DFT results

- Ca7ZrIrZn (space group Cmcm, #63), pH: 7: a Pourbaix diagram (r²SCAN, with tabulated energies of ions and oxides) Gibbs free energy relative to the stable Pourbaix phases at 0 V and pH 7 4.14 eV atom⁻¹, dissolved plus gaseous atom fraction on an O- and H-free basis (pH = 7, E = 0 V) 80 %, PBR based on oxygen-containing solid products (pH 7, 0 V) 0.1